Ba3Ga3Si2NbO14 (P321): calculated and measured properties

Lattice constant a: calculated: GGA-PBEsol 8.506 Å; r²SCAN 8.537 Å | expt.: 8.511 Å (single crystal, 296 K, single-crystal X-ray diffraction)
Lattice constant c: calculated: GGA-PBEsol 5.182 Å; r²SCAN 5.2 Å | expt.: 5.194 Å (single crystal, 296 K, single-crystal X-ray diffraction)